Simulation summary

Formula	Symmetry	Case	Theory	Calculated energy band gap [eV]	experiment
L12 Cu3Ag	Pm-3m	-	OFR2	0.00	-
Al1 Ca2 Ga1 O10 Ta2	C2	-	HISS+SOC	6.24	-
Au2 Cd1 Mg3 Pd6	I4mm	-	AM05	0.00	-
NaAlGe	F-43m	-	AM05	0.28	-
D019 Fe3Sn	P63/mmc	+2.4% biaxial strain in the (0001) plane	PBEsol+DMFT	0.00	-
KAsF4	C2	+1.5% biaxial strain in the (001) plane	TASK	6.20	-
stannite Cu2HgSiTe4	-	+1.6% uniaxial strain along [100], other dimensions held	GW (G0W0 from r2SCAN)	0.44	-
wolframite-type ScNbO4	P2/c	+3% biaxial strain in the (001) plane	r2SCAN0	6.17	unstrained ScNbO4 (monoclinic wolframite-type, P2/c): band gap 4.8 eV (powder, UV-vis diffuse reflectance)
As1 Ba4 Bi3 Cd2	Cm	-	PBE0	0.94	-
Be2 C3	Pnnm	+2.4% uniaxial strain along [010]	DFT (PBEsol)	0.84	-
Cu1 Ni1 Sb2	P-3m1	+2% biaxial strain in the (11-20) plane	HSE06 hybrid DFT	0.00	-
quaternary Heusler MnCoNiSn	-	+1% biaxial strain in the (001) plane	HSE06 hybrid DFT	0.00	-
Nb6Mn4AgPd	I4/mmm	-	HISS	0.00	-
As1 Ga6 Sb5	Pmm2	-	rev-vdW-DF2	0.00	-
Na3 S3 Se1 Ta1	Cm	-	HISS	3.91	-
Hf3 In1 Ti1	Imm2	+2% uniaxial strain along [100]	N12	0.00	-